Calculated properties

compound  space group  system  method  remark  result  experiment
SbAsI3Br3  R3  -  r2SCAN+rVV10  -  density 4.55 g/cm³; cohesive energy 2.24 eV/atom  -
TaNbS  P4/nmm  -  r2SCAN meta-GGA  -  resistivity at 300 K 77 μΩ cm  -
Na4ZnPCl3  P63/mmc  gap: HSE06, wavelength: 589, thickness: 500  r2SCAN with independent particles and HSE06's gap, at long wavelengths  -  long-wave refractive index by independent particles 1.98; long-wave birefringence by independent particles 0.287  -
hexagonal LiBH4  P63mc  -  HSE06 hybrid DFT  -  calculated band gap 8.1 eV  -
ZrHCl  R-3m  -  DFT (PBE)  -  volume 17 Å³ per atom  -
Li8Pt4GaSb3  P-43m  -  r2SCAN, from the optical spectrum  -  plasma energy of the free electrons 5.01 eV  -
SrPtSb  P-6m2  -  phonons alone in PBEsol, at 300 K  -  mean free path of electrons at 300 K 5.8 nm  -
K2Pd(CN)4  C2/m  -  HSE06 hybrid DFT  -  energy of formation -0.1 eV per atom  -
Be(OH)F  Cc  -  r2SCAN meta-GGA  -  largest coupling of a longitudinal thickness vibration 15.3 %; largest longitudinal piezoelectric stress coefficient 0.62 C/m²  -
olivine-type CaMgGeO4  -  -  HSE06 hybrid DFT  -  energy of formation -2.5 eV per atom  -
KNaMg2H3F3  R-3m  -  r2SCAN+rVV10  -  energy of formation -1.9 eV per atom  -
CaY2H4O2  Imm2  -  r2SCANh  -  calculated least direct gap 2.14 eV; density 3.67 g/cm³  -
Zr3As2S  R-3m  -  r2SCAN meta-GGA  -  energy of formation -1.4 eV per atom  -
Li2MnZr2I12  P-31m  -  r2SCAN+rVV10  the magnetic order is undecided  net moment 0.0 μB per atom  -
ScNbSnB2  P3m1  -  PBEsol, at 300 K with vibrations  -  volume at 300 K with vibrations by PBEsol 13.96 Å³ per atom  -
tin(IV) pyrophosphate  R-3  -  r2SCAN+rVV10  -  volume 14 Å³ per atom  SnP2O7 (Pa-3): volume 14.04 Å³/atom (diffraction)
Cs2TlAsI6  R-3  -  r2SCAN+rVV10  -  density-of-states mass of the electrons 0.67 mₑ; electron mass in the lightest direction 0.27 mₑ; electron mass in the heaviest direction 0.32 mₑ; electrons' distance to the next band at their edge 0.00 eV; density-of-states mass of the holes 0.10 mₑ; hole mass in the lightest direction 0.11 mₑ  -
Bi2Ga2Te5  P-3m1  -  r2SCAN+D4  -  energy of formation -0.3 eV per atom  -
KZr2Te3  P-6m2  -  r2SCAN+rVV10  the magnetic order is undecided  net moment 0.1 μB per atom  -
YNb3O6  C2/m  -  r2SCAN meta-GGA  -  volume 13 Å³ per atom  -
SmAuAs2  P4/nmm  -  r2SCAN+rVV10  -  volume 21 Å³ per atom  -
Tl4GeO4  P-421c  -  r2SCAN meta-GGA  -  density 8.42 g/cm³; cohesive energy 3.69 eV/atom  -
CaGaAlAs2  P63mc  temperature: 300, grain: 50  r2SCAN+rVV10  -  lattice thermal conductivity in its best direction at 300 K by the Boltzmann equation in r2SCAN 9.82 W/(m K); mean lattice thermal conductivity with one isotope of each element at 300 K by the Boltzmann equation in r2SCAN 8.37 W/(m K); share of the heat-carrying phonons' scattering that is by four-phonon collisions at 300 K by the Boltzmann equation in r2SCAN 7 %; free path beyond which half of the heat is carried at 300 K by the Boltzmann equation in r2SCAN 37.0 nm; share of the lattice thermal conductivity in r2SCAN with dispersion forces at 300 K that is left in grains of 50 nm 53 %  -
NaMn2AuAs2  I4mm  -  r2SCAN+rVV10  -  volume 22 Å³ per atom  -
NaAlSi2S6  Cc  temperature: 300  Boltzmann equation in PBEsol  -  mean lattice thermal conductivity at 300 K by the Boltzmann equation in PBEsol 0.86 W/(m K); lattice thermal conductivity in its worst direction at 300 K by the Boltzmann equation in PBEsol 0.56 W/(m K); ratio of the best direction's lattice thermal conductivity to the worst's at 300 K by the Boltzmann equation in PBEsol 2.20; mean width of the phonons, as a share of their frequency, at 300 K by the Boltzmann equation in PBEsol 6.5 %; share of the lattice thermal conductivity that is tunnelling between modes at 300 K by the Boltzmann equation in PBEsol 38 %  -
Ca3SbF4  P4/mmm  -  r2SCAN+rVV10  -  net moment 0.0 μB per atom  -
Mg2B  Pnma  wavelength: 250, thickness: 10  DFT (PBEsol)  -  yellowness b* -3; chroma C* 3; share of sunlight that a flat surface absorbs 37 %; transmittance of daylight through a film 10 nm thick 15 %; width of the hyperbolic range of photon energy 0.80 eV; contrast of the reflectance between polarisations at 250 nm 5 points  -
Ra2Pt  P-3m1  -  r2SCAN meta-GGA  -  net moment 0.0 μB per atom  -
orthorhombic magnesium tin nitride  -  -  r2SCAN+rVV10  -  hole mass in the heaviest direction 2.94 mₑ; holes' distance to the next band at their edge 0.10 eV; electrons' least distance to the next band, among the states near their edge 2.47 eV; holes' least distance to the next band, among the states near their edge 0.02 eV  -
La2Au  Cmcm  -  r2SCAN meta-GGA  -  net moment 0.0 μB per atom  -
AgSbI4  Imma  -  r2SCAN+rVV10  -  net moment 0.0 μB per atom  -
Rb2MoSe4  Pnma  -  r2SCAN+rVV10  -  density 4.17 g/cm³; energy above competing phases 12 meV/atom; cohesive energy 3.61 eV/atom  -